Q: What does r2SCAN meta-GGA give for Ta5Sn intermetallic [#65]?
A: The lattice constant a is 4.615 Å, the lattice constant b is 13.72 Å, the lattice constant c is 3.495 Å, the density is 15.36 g/cm³ and the mean distance to the nearest neighbour is 2.847 Å.

Q: What does r2SCAN meta-GGA give for PbCs2Cl2At2 [#139] (-2% [110] uniaxial strain)?
A: The lattice constant a is 5.704 Å, the lattice constant c is 19.50 Å, the density is 5.048 g/cm³, the mean distance to the nearest neighbour is 3.240 Å, the shortest distance from At to its first shell of neighbours is 3.296 Å and the longest distance from At to its first shell of neighbours is 3.296 Å.

Q: What does r2SCAN meta-GGA give for strontium zirconium oxide (SrZrO3) [#62] (ε_biax = -1% in the (001) plane)?
A: The lattice constant a is 5.781 Å, the lattice constant b is 8.127 Å, the lattice constant c is 5.840 Å, the density is 5.492 g/cm³, the mean distance to the nearest neighbour is 2.175 Å and the shortest distance from O to its first shell of neighbours is 2.085 Å.
When SrZrO3 (orthorhombic perovskite, Pnma) is measured, a = 5.821, b = 8.208, c = 5.801 Å (Pnma setting, powder XRD, on the paper's own axes). When unstrained SrZrO3 (orthorhombic-I perovskite, Pnma) is measured, the density is 5.46 g/cm³ (298 K, theoretical density).

Q: What does r2SCAN meta-GGA give for cesium rubidium lithium phosphide (Cs3RbLi2P2) [#6] (+1.5% [100] uniaxial strain)?
A: The lattice constant a is 6.663 Å, the lattice constant b is 6.306 Å, the lattice constant c is 6.934 Å, the density is 3.352 g/cm³, the mean distance to the nearest neighbour is 3.029 Å and the shortest distance from Cs to its first shell of neighbours is 3.637 Å.

Q: What does r2SCAN meta-GGA give for Cu3Ga intermetallic [#221]?
A: The lattice constant a is 3.649 Å, the density is 8.901 g/cm³, the mean distance to the nearest neighbour is 2.580 Å and the mean distance from Cu to its 12 nearest neighbours is 2.580 Å.

Task: estimate the r2SCAN meta-GGA result for Hf5Ni3 intermetallic [#123].
Answer: lattice constant a 3.163 Å, lattice constant c 13.88 Å, density 12.78 g/cm³ and mean distance to the nearest neighbour 2.748 Å

Task: estimate the r2SCAN meta-GGA result for beryllium zinc selenide (BeZnSe2) [#160].
Answer: lattice constant a 3.832 Å, lattice constant c 18.85 Å, density 4.830 g/cm³, mean distance to the nearest neighbour 2.290 Å, shortest distance from Zn to its first shell of neighbours 2.402 Å and longest distance from Zn to its first shell of neighbours 2.438 Å

Task: estimate the r2SCAN meta-GGA result for Mg3Rh2Cu intermetallic [#123].
Answer: lattice constant a 3.150 Å, lattice constant c 8.984 Å, density 6.375 g/cm³ and mean distance to the nearest neighbour 2.656 Å

Task: estimate the HSE06 hybrid DFT result for MgCN2 [P63/mmc] (-2.4% uniaxial strain along [1-100]).
Answer: lattice constant a 3.215 Å, lattice constant c 9.431 Å, density 2.492 g/cm³, mean distance to the nearest neighbour 1.458 Å, shortest distance from N to its first shell of neighbours 1.221 Å and longest distance from N to its first shell of neighbours 1.221 Å

Task: estimate the r2SCAN meta-GGA result for Cu2Sb-type MnAlGe [P4/nmm] (-2% uniaxial strain along [001]).
Answer: lattice constant a 3.879 Å, lattice constant c 5.858 Å, density 5.824 g/cm³, mean distance to the nearest neighbour 2.492 Å, shortest distance from Mn to its first shell of neighbours 2.544 Å and longest distance from Mn to its first shell of neighbours 2.743 Å
In the lab, unstrained MnAlGe (Cu2Sb type, P4/nmm) shows a = 3.914, c = 5.933 Å. In the lab, unstrained MnAlGe (tetragonal, P4/nmm) shows a density of 5.65 g/cm³.

Q: What does r2SCAN meta-GGA give for BaPdZn2 intermetallic [#166] (ε_biax = +2.4% in the (0001) plane)?
A: The lattice constant a is 4.526 Å, the lattice constant c is 16.88 Å, the density is 6.233 g/cm³, the mean distance to the nearest neighbour is 2.796 Å, the shortest distance from Ba to its first shell of neighbours is 3.240 Å and the longest distance from Ba to its first shell of neighbours is 3.839 Å.

Q: What does r2SCAN meta-GGA give for Mg2Sc6O [Fm-3m]?
A: The lattice constant a is 9.105 Å, the density is 2.942 g/cm³ and the mean distance to the nearest neighbour is 2.454 Å.

Task: estimate the r2SCAN meta-GGA result for ZnCuAgGeTe4 [#82] (ε_biax = +0.75% in the (001) plane).
Answer: lattice constant a 6.176 Å, lattice constant c 12.17 Å, density 5.864 g/cm³, mean distance to the nearest neighbour 2.610 Å, shortest distance from Te to its first shell of neighbours 2.557 Å and longest distance from Te to its first shell of neighbours 2.747 Å

Q: What does r2SCAN meta-GGA give for AlAgGeO4 [#82]?
A: The lattice constant a is 5.059 Å, the lattice constant c is 7.826 Å, the density is 4.501 g/cm³ and the mean distance to the nearest neighbour is 1.842 Å.

Q: What does r2SCAN meta-GGA give for hexagonal Mn3Ge (ε_biax = +1.6% in the (0001) plane)?
A: The lattice constant a is 5.540 Å, the lattice constant c is 4.371 Å, the density is 6.787 g/cm³, the mean distance to the nearest neighbour is 2.696 Å, the shortest distance from Mn to its first shell of neighbours is 2.696 Å and the longest distance from Mn to its first shell of neighbours is 2.805 Å.
In experiments on unstrained Mn3Ge (D0_19, P63/mmc), a = 5.347 Å (composition Mn3.4Ge).

Task: estimate the r2SCAN meta-GGA result for CoNi2Ga3 intermetallic [#123].
Answer: lattice constant a 2.813 Å, lattice constant c 8.937 Å, density 9.050 g/cm³, mean distance to the nearest neighbour 2.480 Å, shortest distance from Co to its first shell of neighbours 2.472 Å and longest distance from Co to its first shell of neighbours 2.472 Å

Q: What does r2SCAN meta-GGA give for hafnium sulfide (Hf2S) [#194] (ε_biax = -0.75% in the (0001) plane)?
A: The lattice constant a is 3.357 Å, the lattice constant c is 11.80 Å, the density is 11.22 g/cm³, the mean distance to the nearest neighbour is 2.624 Å, the shortest distance from S to its first shell of neighbours is 2.624 Å and the longest distance from S to its first shell of neighbours is 2.624 Å.
Measurements on unstrained Hf2S (P63/mmc) find a density of 11 g/cm³ (x-ray). Measurements on unstrained Hf2S (hexagonal, P63/mmc) find a = 3.374, c = 11.788 Å.

Task: estimate the DFT (PBEsol) result for calcium rhodium oxide (CaRh2O6) [#162].
Answer: lattice constant a 5.160 Å, lattice constant c 4.822 Å, density 5.106 g/cm³ and mean distance to the nearest neighbour 1.981 Å

Q: What does r²SCAN+D3(BJ) give for Lu2YF3Br6 [#12] (+0.5% [001] uniaxial strain)?
A: The lattice constant a is 5.843 Å, the lattice constant b is 12.92 Å, the lattice constant c is 9.147 Å, the density is 4.865 g/cm³, the mean distance to the nearest neighbour is 2.437 Å and the shortest distance from F to its first shell of neighbours is 2.117 Å.

Q: What does r2SCAN meta-GGA give for Cu3Au-type Cu3Pd (3 GPa)?
A: The lattice constant a is 3.651 Å, the density is 10.13 g/cm³, the mean distance to the nearest neighbour is 2.582 Å, the shortest distance from Cu to its first shell of neighbours is 2.582 Å, the longest distance from Cu to its first shell of neighbours is 2.582 Å and the change in volume is -1.691 %.
Measurements on Cu3Pd (L1_2, Pm-3m) at ambient pressure find a = 3.65 Å.

Q: What does r2SCAN meta-GGA give for manganese arsenide (Mn2As) [#129]?
A: The lattice constant a is 3.792 Å, the lattice constant c is 6.515 Å, the density is 6.551 g/cm³, the mean distance to the nearest neighbour is 2.578 Å, the shortest distance from Mn to its first shell of neighbours is 2.564 Å and the longest distance from Mn to its first shell of neighbours is 3.462 Å.
Experimentally, it has a = 3.78, c = 6.25 Å (Cu2Sb type).

Task: estimate the r2SCAN meta-GGA result for WPtCu intermetallic [#129].
Answer: lattice constant a 2.757 Å, lattice constant c 11.19 Å, density 17.27 g/cm³ and mean distance to the nearest neighbour 2.627 Å

Task: estimate the r2SCAN meta-GGA result for zirconium copper arsenide (Zr2CuAs4) [#115] (ε_biax = +1.5% in the (001) plane).
Answer: lattice constant a 3.822 Å, lattice constant c 8.962 Å, density 6.923 g/cm³, mean distance to the nearest neighbour 2.607 Å, shortest distance from Cu to its first shell of neighbours 2.384 Å and longest distance from Cu to its first shell of neighbours 2.384 Å

Q: What does HSE06 hybrid DFT give for wurtzite CdTe [P63mc]?
A: The lattice constant a is 4.637 Å, the lattice constant c is 7.598 Å, the density is 5.635 g/cm³ and the mean distance to the nearest neighbour is 2.841 Å.
As measured, CdTe (P63mc) has a = 4.57, c = 7.47 Å (wurtzite, 298 K) and a density of 5.9 g/cm³ (wurtzite, 300 K).